In$_8$NiAu [C222]
functional: rSCAN
remark: doubtful: it includes the strain energy of another functional's geometry
E$_{form}$: -0.10 eV per atom

copper indium ditelluride [P4/mmm]
functional: DFT (PBEsol)
compression modulus: 65 GPa
expt.: CuInTe2 (I-42d): bulk modulus 36 GPa

In$_2$ZnSiO$_6$ [P$\bar{6}$m2]
functional: DFT (PBE)
elastic stiffness constant C$_{44}$: 51.24 GPa

Sn$_7$Si [P$\bar{4}$3m]
functional: PET-MAD-S 1.6 (machine-learned potential)
G$_{Hill}$: 20.10 GPa
Young's modulus (Voigt–Reuss–Hill average): 52.08 GPa
elastic stiffness constant C$_{11}$: 60.42 GPa
elastic stiffness constant C$_{12}$: 33.37 GPa
elastic stiffness constant C$_{44}$: 26.22 GPa
ν$_{VRH}$: 0.295

ReMgSrBaO$_6$ [F$\bar{4}$3m]
functional: DFT (PBE)
density of states within about 0.2 eV of the Fermi energy: 0.391 states/eV per atom
spin polarisation in the vicinity of the Fermi level: 77.88 %
maximum local spin moment: 0.726 μB

Al$_2$GaInO$_6$ [Cm], ε$_{biax}$ = +4.5% in the (100) plane
functional: DFT (PBEsol)
strain-induced change in total energy: 33.27 meV per atom
direction-averaged in-plane stress σ$_{ip}$ (positive for tension): 10.57 GPa

ZrHf$_3$Si$_4$S$_4$ [I4mm], ε$_{biax}$ = +1.6% in the (100) plane, all other strains zero
functional: DFT (PBE)
remark: doubtful
strain-induced change in total energy: 7.908 meV per atom

Na2NiAs2 [Cmcm]
functional: DFT-LDA
density of states within about 0.2 eV of the Fermi energy: 0.235 states/eV per atom